Simulation summary

BLa2Pd6Sn [C2/m, #12], neutral Sn_i defect, 30-atom supercell, referenced to the pure elements
functional: r2SCAN+D3(BJ)+SOC
remark: doubtful: it includes the strain energy of another functional's geometry
E_form: 0.2 eV

La2PPd6 [R-3m, #166], (0001) surface plane, 17.0 Å thick film
functional: HSE
remark: doubtful: it includes the strain energy of another functional's geometry
surface energy γ: 0.9 J/m2

CaRhGeSi2 [I4mm], neutral Ge vacancy, 25-atom cell
functional: rMS-RPBEl
density of states within about 0.4 eV of the Fermi energy: 0.402 states/eV per atom

M'-YTaO4 [P2/c], Ca substituting for Ta, 1 in 4
functional: revPBE0
theoretical widest DOS gap near the Fermi level EF: 3.143 eV
theoretical energy gap between occupied and unoccupied states: 0.501 eV
total spin moment per cell: 3 μ_B
maximum atom-resolved spin moment: 0.695 μ_B
experiment: YTaO4 (P2/c): optical gap 5.1 eV (at an unstated temperature, from absorption and luminescence, on a powder)

Cu11Ga3 [Pm, #6], Cd_Ga defect (site 1 of 2), substituted fraction x = 1/6
functional: r2SCAN+D3(BJ)
substitution energy: 0.8 eV

Al8Ca3La [R3m, #160], Ta_Ca defect (next to 12 Al, 3 Ca and 1 La), doped with 8.33% tantalum
functional: r²SCAN
density of states within about 0.4 eV of the Fermi energy: 0.462 states/eV per atom

LaO6Y3 [R3, #146], Hf_La defect, substituted fraction x = 1/4
functional: r2SCAN+D3(BJ)
remark: doubtful: it includes the strain energy of another functional's geometry
substitution energy: 2.1 eV

Ti2ZnO [Cmcm], (001) surface, 10.3 Å film
functional: HSE
theoretical bandgap energy: 0.0 eV

AsCoHfZr, (100) thin film, around 10 Å in thickness, indices relative to the ordered structure's axes, outermost As exchanged for Sb
functional: GGA-PBEsol
WF: 4.2 eV

Ge2PdY2 [P4/mbm, #127]
functional: GGA-PBEsol
density of states within about 0.4 eV of the Fermi energy: 0.575 states/eV per atom

Al3Pt2 [P-3m1, #164]
functional: BLYP
density of states within about 0.4 eV of the Fermi energy: 0.189 states/eV per atom

Cd5HgS3Se3 [P3m1], neutral S vacancy (site 3 of 3), 36-atom cell
functional: HSE06@PBE
theoretical widest DOS gap near the Fermi level EF: 1.343 eV
theoretical energy gap between occupied and unoccupied states: 1.343 eV

SrCa3Sn4O12 [Pm], neutral O vacancy (site 8 of 8), 40-atom cell, from the pure elements
functional: TM
remark: doubtful: it includes the strain energy of another functional's geometry
E_form: 4.6 eV

AlN4NbW2 [P3m1, #156], (11-20) surface plane, 6.0 Å thick film
functional: HSE
valence band maximum below the vacuum level: 3.8 eV

Ba3O9W2 [R-3c, #167], Ce_W defect, substituted fraction x = 1/4
functional: optPBE-vdW
total spin moment per cell: 2 μ_B
maximum atom-resolved spin moment: 0.330 μ_B

BiCu2InSe4 [I-42m, #121], Cd_Bi defect, substituted fraction x = 1/4
functional: r2SCAN+D3(BJ)
substitution energy: -1.1 eV